formula, symmetry, case, measured, functional, result
La4CuFeO8, Cmmm, -, -, r²SCAN, maximum local spin moment 3.490 μB
trigonal Ga4SeS3, P3m1, (0001) in-plane biaxial strain of +1.5%, -, PBE+D3(BJ), theoretical direct band gap 0.995 eV
GeBi2Se2Te2, Imm2, -, -, MACE-MPA-0 (machine-learned potential), formation energy per atom -0.17 eV atom⁻¹
zircon-type TmVO4, -, -1% axial strain in the [110] direction, unstrained TmVO4 (I41/amd): volume = 12.66 Å³/atom (diffraction), PET-OMat-S (machine-learned potential), cell volume per atom 13.3 Å^3/atom
hexagonal SbBr3, P63, -, -, HSE, theoretical E_gap 2.85 eV
trigonal HfSiC2, P3m1, -, -, PET-OMAD-S (machine-learned potential), Voigt–Reuss–Hill shear modulus 55.33 GPa; VRH-averaged elastic modulus E 149.7 GPa; elastic constant C11 293.3 GPa; elastic constant C12 99.72 GPa; elastic constant C13 97.69 GPa; elastic constant C33 346.9 GPa
tetragonal Mo2Al2Cu, I4mm, -, -, r²SCAN, cell volume per atom 14.4 Å^3/atom
NbMoO4, C2/m, -, -, GGA-PBEsol, DOS near EF (about ±0.4 eV) 0.296 states/eV per atom